compound & space group & system & functional & result & experiment \\
\hline
Pu2Co & P-62m & ε_biax = +2.4% in the (0001) plane & GGA-PBEsol & lattice constant a 7.098 Å; lattice constant c 3.990 Å; density 15.66 g/cm³; mean distance to the nearest neighbour 2.737 Å; shortest distance from Pu to its first shell of neighbours 2.640 Å; longest distance from Pu to its first shell of neighbours 3.725 Å & unstrained Pu2Co (Fe2P type, P-62m): density = 14 g/cm³ (X-ray); unstrained Pu2Co (P-62m): a = 7.803, c = 3.606 Å (X-ray diffraction) \\
ordered Ge1.75Si0.25C & P3m1 & - & r²SCAN & lattice constant a 3.437 Å; lattice constant c 17.69 Å; density 5.362 g/cm³; mean distance to the nearest neighbour 1.994 Å & - \\
Ti6ZnSn & P4/mmm & - & r²SCAN & lattice constant a 5.778 Å; lattice constant c 4.065 Å; density 5.767 g/cm³; mean distance to the nearest neighbour 2.843 Å; shortest distance from Ti to its first shell of neighbours 2.811 Å; longest distance from Ti to its first shell of neighbours 2.967 Å & - \\
infinite-layer LaNiO2 & - & under an applied pressure of 10 GPa & r²SCAN & lattice constant a 3.884 Å; lattice constant c 3.291 Å; density 7.679 g/cm³; mean distance to the nearest neighbour 2.093 Å; shortest distance from La to its first shell of neighbours 2.545 Å; longest distance from La to its first shell of neighbours 2.545 Å & LaNiO2 (infinite-layer tetragonal, P4/mmm) at ambient pressure: a = 3.958, c = 3.363 Å (300 K, powder XRD) \\
ordered Sn0.2Si0.8 & I-4m2 & ε_biax = -1% in the (001) plane & r²SCAN & lattice constant a 3.956 Å; lattice constant c 28.65 Å; density 3.422 g/cm³; mean distance to the nearest neighbour 2.409 Å; shortest distance from Sn to its first shell of neighbours 2.546 Å; longest distance from Sn to its first shell of neighbours 2.546 Å & - \\
HfRhPb & Pnma & +0.75% uniaxial strain along [100] & r²SCAN & lattice constant a 6.998 Å; lattice constant b 4.259 Å; lattice constant c 8.163 Å; density 13.34 g/cm³; mean distance to the nearest neighbour 2.748 Å; shortest distance from Hf to its first shell of neighbours 2.724 Å & - \\
HgZn4Se2Te3 & R3m & - & HSE & lattice constant a 4.276 Å; lattice constant c 52.66 Å; density 5.990 g/cm³; mean distance to the nearest neighbour 2.591 Å & - \\
InAl4PSb4 & I-4 & under an applied pressure of 1 GPa & HSE & lattice constant a 9.565 Å; lattice constant c 6.060 Å; density 4.437 g/cm³; mean distance to the nearest neighbour 2.537 Å; shortest distance from Al to its first shell of neighbours 2.396 Å; longest distance from Al to its first shell of neighbours 2.656 Å & - \\